First-principles data

We ran r²SCAN on cubic VZn3 (space group Pm-3m) and found that its electron-phonon coupling strength λ is 0.150 and its electronic mean free path at T = 300 K is 12.25 nm.
When rhombohedral CdZn3Se3Te (space group R3m) is calculated with M11-L, the computed smallest valence-to-conduction band gap at the same k-point is 1.361 eV.
We ran HSE on tetragonal NaAgC2 (space group P4/mmm) and found that its computed smallest valence-to-conduction band gap at the same k-point is 2.840 eV.
When Hf3SiO8 (space group I-42m) is calculated with GGA-PBEsol, the atomic volume is 10 Å3/atom.
When PdSi2 (space group I4/mcm) is calculated with HSEsol, the average DOS within approximately ±0.2 eV of the Fermi level is 0.286 states/eV per atom.
In the lab, BiTaO4 (Pnna) shows a volume of 13.72 Å³/atom (diffraction). We ran GGA-PBEsol on BiTaO4 (space group P-1) and found that its atomic volume is 13 Å3/atom.
When hexagonal MoN (space group P63/mmc) (+1% [0001] uniaxial strain) is calculated with MACE-MPA-0 (machine-learned potential), the ΔE vs. the undeformed cell is 2.252 meV/atom and the stress along the uniaxial loading direction (positive for tension) is 7.217 GPa.
We ran MACE-MPA-0 (machine-learned potential) on monoclinic InAl7N5As2P (space group Pm) and found that its atomic volume is 15 Å3/atom.